First-principles data

As measured, unstrained MoTe2 (P63/mmc) has a smallest direct gap of 1.03 eV (room-temperature photoluminescence). 2H-MoTe2 (P63/mmc) (+2.4% uniaxial strain along [1-100]) was studied in HSE06@PBE, where its computed lowest direct band-gap energy E_dir equals 1.322 eV.